First-principles data

According to CHGNet 0.3.0 (machine-learned potential), cubic Co₇Fe (Fm3̄m) ((001) biaxial strain, ε = +2%) has a strain energy Es of 2.166 meV atom⁻¹ and an average in-plane stress (σxx + σyy)/2 (tensile > 0) of 1.627 GPa. At the PET-OMat-S (machine-learned potential) level, tetragonal Pd₅SiTa (P4/mmm) shows a lowest optical phonon frequency at Γ (imaginary shown as negative) of 103.2 cm^-1. According to r2SCAN, Sr4Zn2N2AsP (Pm) has a formation energy per atom of -1.00 eV/atom. At the r²SCANh level, monoclinic C₃₈H₂₂ (P2₁/c) shows a calculated energy gap of 1.92 eV. According to PBEsol+DMFT, rhombohedral Cl₂F₆Fe (R3̄) has a maximum dynamically screened moment of a d shell in the paramagnetic state of 2.954 μB and a largest instantaneous d-electron local moment of 3.166 μB. According to rMS-RPBEl, cubic CoHfMnRh (F4̄3m) has a DOS within ~0.2 eV of EF of 0.384 states/eV per atom, a mean Fermi speed of 4.152 10⁵ m/s, a spin polarization ratio near the Fermi energy of 61.31 % and a maximum local spin moment of 3.815 μB. At the HSE06+BSE level, monoclinic Ca₂MoO₅ (C2) ((001) biaxial strain, ε = -2.25%) shows a binding energy E_bind of the lowest momentum-direct exciton of 1.658 eV, a lowest dipole-allowed exciton energy of 3.316 eV and a refractive index at 589 nm including excitonic effects of 2.055. According to HSE06+D3(BJ), cubic NbSe₂ (Pa3̄) has an average volume per atom of 20.5 Å3/atom. In the lab, NbSe2 (P-6m2) shows a volume of 21.56 Å³/atom (diffraction).